| Crystal | Space group | Functional | Result | expt. |
|---|---|---|---|---|
| FeOF | Pmn21 | r²SCAN+U | calculated Eg (direct) 2.89 eV | - |
| InZnYSe3 | Cmcm | r²SCAN+rVV10 | calculated Eg (direct) 1.83 eV | - |
| coesite (silicon(IV) oxide) | - | r2SCAN | calculated Eg (direct) 6.71 eV | SiO2 (P42/mnm): optical gap = 8.75 eV (single crystal, 290 K, optical absorption threshold) |
| cadmium thioindate | Fd-3m | r2SCAN | calculated Eg (direct) 1.88 eV | smallest direct gap = 2.62 eV (300 K, absorption) |
| RbLi2Ga2B3O9 | P2/c | r2SCAN | calculated Eg (direct) 4.70 eV | - |
| VSr3O6 | Cmc21 | r2SCAN | calculated Eg (direct) 1.38 eV | - |
| WBa2O3F4 | Cc | r2SCAN | calculated Eg (direct) 4.24 eV; calculated Eg (with SOC) 4.13 eV | - |
| InMg2AgSe4 | Cm | r²SCAN+rVV10 | calculated Eg (direct) 0.60 eV | - |
| AgCa2O3 | C2/m | r2SCAN | calculated Eg (direct) 0.37 eV | - |
| cupric molybdate | P-1 | r2SCAN | calculated Eg (direct) 1.45 eV | - |
| VB2F8 | C2/m | r²SCAN+U+rVV10 | calculated Eg (direct) 3.80 eV | - |
| ZnNa2Si2O6 | Fdd2 | r2SCAN | calculated Eg (direct) 4.70 eV | - |
| Ba5(BO3)3Br | C2221 | r2SCAN | calculated Eg (direct) 4.47 eV | - |
| BaCu3V2O8(OH)2 | C2/m | r2SCAN | calculated Eg (direct) 1.11 eV | - |
| Bi14O34S5 | C2 | r2SCAN | calculated Eg (direct) 1.63 eV; calculated Eg (with SOC) 1.11 eV | - |
| TaMg2N3 | C2/c | r2SCAN | calculated Eg (direct) 2.74 eV; calculated Eg (with SOC) 2.00 eV | - |